{"compound": "TiW", "space_group": "Cmmm", "system": "+1% biaxial strain in the (001) plane", "method": "DFT (PBEsol)", "longest Ti–X distance (X = first-shell neighbor) [angstrom]": 2.779, "out-of-plane strain ε_⊥ for the (001) orientation [%]": -1.113}
{"compound": "ThO2", "space_group": "Pnma", "method": "DFT (PBEsol)", "remark": "without LO-TO splitting", "highest phonon wavenumber at q = 0 (without LO–TO splitting) [cm⁻¹]": 595, "experiment": "ThO2 (Fm-3m): highest zone-centre phonon 466 cm⁻¹ (by Raman spectroscopy, on a single crystal)"}
{"compound": "MgGd2Al3", "space_group": "P6_3/mmc", "method": "PBE+U", "V/N [Å³/atom]": 22.0}
{"compound": "8H-ZnS", "space_group": "P63mc", "system": "-0.8% biaxial strain in the (0001) plane", "method": "DFT (PBE)", "electron effective mass m* [mₑ]": 0.17, "experiment": "unstrained ZnS (phase not stated): electron mass 0.28 m_e (at Γ)"}
{"compound": "CdVO3", "space_group": "P4mm", "method": "SCAN", "remark": "doubtful", "spin polarization near the Fermi level [%]": 80.73}
{"compound": "4H-BaMnO3", "space_group": "P63/mmc", "method": "hybrid DFT (HSE06)", "remark": "not the ground state", "calculated band gap [eV]": 2.44}
{"compound": "CuAu-ordered Ga2SbAs", "space_group": "P-4m2", "system": "biaxially strained by +0.5% in the (001) plane", "method": "r2SCAN+SOC", "E_strained − E_unstrained [meV atom⁻¹]": 0.434, "average in-plane stress (tensile positive) [GPa]": 0.522}
{"compound": "Ti2CO2", "space_group": "I-4m2", "system": "biaxially strained by +1.2% in the (110) plane", "method": "PET-OMat-S+D3(BJ) (machine-learned potential)", "E_strained − E_unstrained [meV atom⁻¹]": 1.249, "average in-plane stress (tensile positive) [GPa]": 1.427}
{"compound": "BaHgS2", "space_group": "R-3m", "method": "DFT (r2SCAN)", "remark": "without LO-TO splitting", "highest phonon wavenumber at q = 0 (without LO–TO splitting) [cm⁻¹]": 370}
{"compound": "W2C", "space_group": "P-31m", "system": "biaxially strained by -1.5% in the (0001) plane", "method": "DFT (PBEsol)", "density of states within about 0.2 eV of the Fermi energy [states/eV per atom]": 0.586, "E_strained − E_unstrained [meV atom⁻¹]": 9.051, "average in-plane stress (tensile positive) [GPa]": -7.632}
{"compound": "InGaSe2", "space_group": "P-6m2", "method": "PBE+D3(BJ)", "calculated band gap [eV]": 0.47}
{"compound": "GaAlNP", "space_group": "P3m1", "method": "DFT (PBEsol)", "V/N [Å³/atom]": 15.4}
{"compound": "Y2SiGeO7", "space_group": "Cm", "system": "-2% [010] uniaxial strain", "method": "HSEsol", "calculated band gap [eV]": 6.16}
{"compound": "YSc2AlN4", "space_group": "I4/mmm", "system": "-3.6% [001] uniaxial strain, lateral dimensions fixed", "method": "DFT (PBE)", "calculated minimum direct band gap [eV]": 0.304}
{"compound": "LiSbZr2O6", "space_group": "P4/mmm", "method": "DFT (PBE)", "a-axis lattice constant [angstrom]": 4.104, "cell parameter along the c axis [angstrom]": 8.310, "crystallographic density D_x [g/cc]": 4.831, "mean nearest-neighbour distance [angstrom]": 2.221}
{"compound": "HfZrO3Se", "space_group": "Pmm2", "method": "MACE-MPA-0+D3(BJ) (machine-learned potential)", "B_0 [GPa]": 91}
{"compound": "Pt2Ni2SiGe3", "space_group": "Pm", "system": "biaxially strained by +1.5% in the (010) plane", "method": "DFT (r2SCAN)", "longest Si–X distance (X = first-shell neighbor) [angstrom]": 2.887, "out-of-plane strain ε_⊥ for the (010) orientation [%]": -1.643}
{"compound": "ZrTe2", "system": "sheet", "method": "rSCAN", "density of states within about 0.2 eV of the Fermi energy [states/eV per atom]": 0.288}
{"compound": "MnSO4", "space_group": "Cmcm", "system": "+2.4% uniaxial strain along [010], other dimensions held", "method": "DFT (PBE)", "magnetic moment [Bohr magnetons per atom]": 0.83}
{"compound": "Y2ScNb", "space_group": "Pmm2", "method": "rVV10", "calculated band gap [eV]": 0.00}
{"compound": "ilmenite NaNbO3", "method": "DFT (PBEsol)", "remark": "doubtful", "hole conductivity effective mass (directional harmonic mean) [mₑ]": 2.579}
{"compound": "elpasolite Rb2KInF6", "system": "biaxially strained by +1.2% in the (001) plane", "method": "DFT (r2SCAN)", "calculated minimum direct band gap [eV]": 6.319}
{"compound": "CdNiSeTe", "space_group": "R3m", "method": "PET-OMat-S (machine-learned potential)", "remark": "without LO-TO splitting", "highest phonon wavenumber at q = 0 (without LO–TO splitting) [cm⁻¹]": 209}
{"compound": "2H-WSSe", "space_group": "P63mc", "system": "+3.6% shear strain between [0001] and [11-20]", "method": "GFN1-xTB (tight binding)", "calculated minimum direct band gap [eV]": 2.075, "experiment": "WSSe (alloy, P63/mmc): optical gap 1.77 eV (1 layer, micro-photoluminescence peak)"}
{"compound": "La2YLuO6", "space_group": "P3m1", "method": "SevenNet-l3i5 (machine-learned potential)", "minimum optical phonon frequency ω_min at the Γ point (imaginary modes negative) [cm⁻¹]": 53.36}
{"compound": "MnCoNi2", "space_group": "Pmm2", "system": "biaxially strained by -3% in the (001) plane", "method": "DFT (PBEsol)", "longest Ni–X distance (X = first-shell neighbor) [angstrom]": 2.492, "out-of-plane strain ε_⊥ for the (001) orientation [%]": 3.231}
{"compound": "TaNbN2", "space_group": "P-3m1", "method": "DFT (PBE)", "heat of formation [eV atom⁻¹]": -0.95}
{"compound": "BeSc2P2S", "space_group": "P-6m2", "method": "PET-OMat-S (machine-learned potential)", "remark": "doubtful: the cell is unstable against strain in DFT", "elastic constant C11 [GPa]": 88.25, "elastic constant C12 [GPa]": 44.93, "elastic constant C13 [GPa]": 46.73, "elastic constant C33 [GPa]": 187.1, "elastic constant C44 [GPa]": -19.56}
{"compound": "WGeSi", "space_group": "Cmcm", "method": "DFT (r2SCAN)", "remark": "doubtful", "density of states within about 0.2 eV of the Fermi energy [states/eV per atom]": 0.110}
{"compound": "SnGe4SeTe4", "space_group": "R3m", "system": "+2.4% biaxial strain in the (0001) plane, other dimensions held", "method": "rVV10", "mean nearest-neighbour distance [angstrom]": 2.910, "shortest Se–neighbor distance in the first coordination shell [angstrom]": 2.897, "longest Se–X distance (X = first-shell neighbor) [angstrom]": 3.283}
{"compound": "beta-Ag2Te", "space_group": "P2_1/c", "system": "biaxially strained by -1.5% in the (010) plane", "method": "MACE-MPA-0 (machine-learned potential)", "V/N [Å³/atom]": 23.2, "experiment": "unstrained Ag2Te (P21/c): volume 22.58 Å³/atom (295 K, diffraction)"}
{"compound": "TaNb5AsP5", "space_group": "Cm", "method": "PET-MAD-S 1.6 (machine-learned potential)", "heat of formation [eV atom⁻¹]": -1.04}